Task: estimate the HSE06, as a correction to r2SCAN+rVV10 result for NaFePO4 (100) in Pnma (remark: about 0.9 eV more on a face of like energy).
Answer: ionisation energy by HSE06 5.11 eV and electron affinity by HSE06 at the most stable face 1.03 eV

Task: estimate the r²SCAN result for CsErW2O8 in C2/c.
Answer: energy of formation -2.76 eV per atom

Q: What does r2SCAN+rVV10 give for ZnSO4 in F-43m?
A: The energy of formation is -1.46 eV per atom.
In the lab, ZnSO4 (Pnma) shows a formation enthalpy of -983 kJ/mol (powder, standard thermochemical table).

Task: estimate the r²SCAN result for δ-Gd2Si2O7 in Pnma.
Answer: energy of formation -3.44 eV per atom